Computed values

PBEsol gives orthorhombic HfZrW2Cr2 (space group Imm2, orthorhombic) an average volume per atom of 16.3 Å³/atom.
MACE-MPA-0 (machine-learned potential) predicts that rhombohedral LaGa2BO6 (space group R32, rhombohedral) has an average volume per atom of 11.2 Å³/atom.
PBE+D3(BJ) predicts that tetragonal CdSnO2 (space group P4mm, tetragonal) (1 GPa) has an average volume per atom of 16.3 Å³/atom.
PET-MAD-S 1.6 (machine-learned potential) gives rhombohedral Ca2Si3C (space group R32, rhombohedral) (-1.2% [1-100] uniaxial strain) an average volume per atom of 17.6 Å³/atom.
PBE gives tetragonal perovskite PbTiO3 (-1.5% [110] uniaxial strain) an average volume per atom of 14.1 Å³/atom. Measurements on unstrained PbTiO3 (P4mm) find a volume of 12.68 Å³/atom (298 K, diffraction).
PBE gives orthorhombic Zr2CO (space group Imma, orthorhombic) an average volume per atom of 12.7 Å³/atom.
vdW-DF2 gives monoclinic RhAg3Sn4 (space group P2/m, monoclinic) an average volume per atom of 26.5 Å³/atom.
PBE predicts that Ba2Ge2O5S (space group Pmm2) has an average volume per atom of 16.1 Å³/atom.